DFT results

According to r2SCAN+SOC, SrZn3Ga (space group I4mm) has a theoretical band gap of 0.0 eV.
According to r2SCAN, Al3Ga2NPAs3 (space group Cm) has an electron effective mass m* of 0.14 m_0.
At the RPA@r2SCAN level, HgIn2Te4 (space group P-42m) shows a ΔEf of -0.3 eV/atom.
At the PET-OMAD-S (machine-learned potential) level, Al2PtTi6 (space group P-62m, no. 189) shows an incompressibility of 114 GPa.
At the PBEsol level, Cr2Ta2C3 (space group C2/m) (+2% biaxial strain in the (010) plane) (remark: without LO-TO splitting) shows an ω_max(Γ) of 725 1/cm.
At the HSE06 level, gurimite (V2Ba3O8) (-1% (0001) biaxial strain) shows a theoretical band gap of 5.5 eV. In the lab, unstrained V2Ba3O8 (R-3m) shows an optical gap of 3.57 eV (powder, diffuse reflectance edge).
According to B3LYP, Ag2CdSiSTe3 (space group Cm) has a theoretical minimum direct energy gap of 1.328 eV.
At the LDA level, K2Te (space group Fm-3m, no. 225) shows a theoretical band gap of 2.2 eV.
At the r2SCAN level, Al3InP3Sb (space group P3m1, no. 156) (remark: without LO-TO splitting) shows an ω_max(Γ) of 451 1/cm.
At the r2SCAN level, Zn3MgTe4 (space group P3m1, no. 156) (remark: doubtful) shows a c-axis phonon thermal conductivity κph at T = 300 K of 9.379 W/m-K.
According to HSE06, NiRu2W (space group P4/mmm, no. 123) (ε_[001] = -1%, uniaxial) has an atomic volume of 13 Å³/atom.
According to HSE06, AgIn2AsS2 (space group I-4m2) (remark: without LO-TO splitting) has an ω_max(Γ) of 298 1/cm.
At the LDA level, InRhIrTi (space group I-4m2, no. 119) (+1% (001) biaxial strain) shows an atomic volume of 15 Å³/atom.
According to PBEsol, Zr2PdN (space group R3m) (on the lattice of Ti2PdN) has an intrinsic resistivity at 300 K of 14 μΩ·cm.
At the PBEsol level, Ba4AsSbBr2 (space group P2/m, no. 10) shows an incompressibility of 25 GPa.
According to r2SCAN+SOC, Y3GaN (space group Pm-3m) (+0.8% uniaxial strain along [001]) has a density of states N(E) averaged over approximately EF ± 0.2 eV of 0.370 states/eV per atom, a strain energy of 0.778 meV/atom and a uniaxial stress (tension positive) of 1.451 GPa.